First-principles data

* PbCd3SSe3 [Pmm2], Sn substituting for Pb, 1 in 4: DFT (r2SCAN) a 4.332 Å, b lattice parameter 9.091 Å, c-axis lattice parameter 6.136 Å, mean dopant-site bond length (CN = 4) 2.883 Å, relative change in mean atomic volume -0.262 %
* Cu$_2$GeTe$_3$ [Cm], arsenic-on-germanium substitution (As$_\text{Ge}$), 1 in 5: DFT (r2SCAN) a 7.330 Å, b lattice parameter 12.62 Å, c-axis lattice parameter 4.340 Å, mean dopant-site bond length (CN = 4) 2.755 Å, relative change in mean atomic volume 0.428 %
* ordered Sn$_{0.0625}$Ge$_{0.0625}$Si$_{0.875}$ [R3m]: DFT (r2SCAN) a 3.906 Å, c-axis lattice parameter 76.70 Å
* BaCaCoN2 [C2/m], S substituting for N (5-fold site), 12.5% S: DFT (PBEsol) a 12.14 Å, b lattice parameter 5.037 Å, c-axis lattice parameter 8.221 Å, mean dopant-site bond length (CN = 2) 2.191 Å, relative change in mean atomic volume 3.924 %
* Ga8P7As [P1]: DFT (r2SCAN) a 3.873 Å, b lattice parameter 8.666 Å, c-axis lattice parameter 10.24 Å
* Pd$_2$PtGe$_2$ [Cmc2$_1$]: DFT (r2SCAN) a 3.791 Å, b lattice parameter 13.65 Å, c-axis lattice parameter 6.132 Å, density 11.58 g/cm³, average nearest-neighbour interatomic distance 2.529 Å, shortest interatomic distance 2.511 Å
* 2H-ScCuO$_2$, chromium-on-scandium substitution (Cr$_\text{Sc}$), 12.5% Cr: hybrid DFT (HSE06) a 3.194 Å, c-axis lattice parameter 11.36 Å, mean dopant-site bond length (CN = 6) 2.032 Å, relative change in mean atomic volume -1.853 %
* Hf2Si [I4/mcm], Nb substituting for Hf, 6.25% Nb: DFT (r2SCAN) a 6.528 Å, c-axis lattice parameter 5.168 Å, mean dopant-site bond length (CN = 15) 3.142 Å, relative change in mean atomic volume -0.942 %
* Pb$_2$SnSe$_3$ [P2/m], iodine-on-selenium substitution (I$_\text{Se}$) (site 3 of 4), 1 in 12: DFT (PBEsol) a 6.109 Å, b lattice parameter 6.089 Å, c-axis lattice parameter 9.582 Å, mean dopant-site bond length (CN = 6) 3.242 Å, relative change in mean atomic volume 2.724 %
* α-quartz GeO2 [P3121]: hybrid DFT (HSE06) a 5.065 Å, c-axis lattice parameter 5.692 Å, density 4.122 g/cm³; vs measured: a = 4.98 Å (quartz), density = 4.228 g/cm³ (α-quartz type, 298 K)
* CsLaCdTe$_3$ [Cmcm]: DFT (r2SCAN) a 4.698 Å, b lattice parameter 17.05 Å, c-axis lattice parameter 12.30 Å; vs measured: a = 4.639, b = 16.702, c = 12.168 Å (293 K, diffraction, on the paper's own axes)
* Ti$_5$In$_4$ [I4/mmm]: DFT (r2SCAN) a 10.20 Å, c-axis lattice parameter 3.283 Å, density 6.794 g/cm³, average nearest-neighbour interatomic distance 2.865 Å, shortest interatomic distance 2.811 Å
* Co$_5$Ag$_2$Cu [P3m1]: DFT (PBEsol) a 2.585 Å, c-axis lattice parameter 16.91 Å
* Y$_4$RhAl [F-43m], gold-on-rhodium substitution (Au$_\text{Rh}$), 1 in 4: DFT (r2SCAN) a 13.58 Å, mean dopant-site bond length (CN = 6) 2.914 Å, relative change in mean atomic volume 1.336 %
* Zn3Se2Te [F222]: DFT (PBEsol) a 5.793 Å, b lattice parameter 5.794 Å, c-axis lattice parameter 17.29 Å, density 5.513 g/cm³, average nearest-neighbour interatomic distance 2.484 Å, mean Te–neighbor distance (4 nearest neighbors) 2.592 Å
* Au$_3$AgIn$_3$Sn [Pmm2]: DFT (r2SCAN) a 3.684 Å, b lattice parameter 4.391 Å, c-axis lattice parameter 10.54 Å, density 11.32 g/cm³, average nearest-neighbour interatomic distance 2.799 Å, mean Au–neighbor distance (9 nearest neighbors) 2.940 Å